CuNa₃K₂Sb₂ (R3m) by SevenNet-0 (machine-learned potential) -> average volume per atom 30.3 Å³ per atom
t-hafnium oxide by DFT-LDA -> average volume per atom 10.6 Å³ per atom; vs observed: HfO2 (P21/c): volume 11.53 Å³/atom (diffraction)
Pt6NiPdSi8 (Pm) by DFT (PBE) -> average volume per atom 14.9 Å³ per atom
W₃TaSi₃Ge (Pmm2) by PET-MAD-S 1.6 (machine-learned potential) -> average volume per atom 15.0 Å³ per atom
SnZrGeSiO₈ (Imm2) by r2SCAN meta-GGA -> average volume per atom 10.5 Å³ per atom
ZnCd3O4 (P-43m) by SevenNet-l3i5 (machine-learned potential) -> average volume per atom 15.8 Å³ per atom
Sn₄Cu₃Au (C2/m) by r2SCAN meta-GGA -> average volume per atom 19.7 Å³ per atom
NbOI₂ (niobium oxide diiodide) (C2) by DFT-LDA (remark: doubtful) -> average volume per atom 25.5 Å³ per atom